Calculated properties

Formula & Symmetry & System & Method & Result & lab value \\
\hline
cubic silver niobate & - & - & r²SCANh & theoretical electronic band gap 2.58 eV & AgNbO3 (perovskite): band gap 2.7 eV (approximate value) \\
laurionite (lead hydroxychloride) & - & - & HSE06 & theoretical electronic band gap 4.41 eV & - \\
CrO(PO4) & P4/n & - & r²SCAN+U+rVV10 & mean atomic volume 10.9 Å³/atom & - \\
rubidium antimonide (RbSb) & Cmmm & NM calculation & r²SCAN+rVV10 & mean atomic volume 39.7 Å³/atom & RbSb (P21/c): volume 41.24 Å³/atom (293 K, diffraction) \\